DFT results

## Co2ZrLa (space group P4/mmm, no. 123)
PBEsol+DMFT results
largest lasting moment of a d shell in the paramagnet: 0.395 μB
largest instantaneous moment of a d shell: 1.479 μB
mass enhancement of the quasiparticles: 1.558

## ZrHfCa2Ge2O10 (space group P-1, no. 2)
SevenNet-0 (machine-learned potential) results
remark: doubtful: the cells may differ in a second way, such as a distortion that only some of them made, so their differences needn't come from the stated change
volume: 14 Å³/atom

## ScGa2AlN4 (space group Cmmm), +3% biaxial strain in the (010) plane, other dimensions held
GW (G₀W₀@r2SCAN) results
theoretical smallest direct gap: 1.193 eV

## CuMoZrHf (space group F-43m, no. 216)
HSE06 results
elastic constant C44: 64.60 GPa
Poisson's ratio (Hill average): 0.321
longitudinal speed of sound in a polycrystal: 4.750 km/s
transverse speed of sound in a polycrystal: 2.440 km/s
elastic Debye temperature: 312.0 K

## θ-Al2O3 (space group C2/m), +0.8% uniaxial strain along [100]
PBEsol results
volume: 9 Å³/atom
lab value: unstrained Al2O3 (C2/m): volume = 9.37 Å³/atom (diffraction)

## Ga2Al2ScN5 (space group R3m, no. 160)
MACE-MPA-0 (machine-learned potential) results
shear modulus (Hill average): 43.70 GPa
Young's modulus (Hill average): 119.8 GPa
elastic constant C11: 299.2 GPa
elastic constant C12: 111.8 GPa
elastic constant C13: 74.33 GPa
elastic constant C33: 282.1 GPa

## ordered W0.5Mo0.5Rh (space group P4/mmm, no. 123)
PET-OMat-S (machine-learned potential) results
volume: 15 Å³/atom

## Sb4Se4TeS (space group P2/m, no. 10)
HSE06+D3(BJ) results
theoretical band gap: 0.2 eV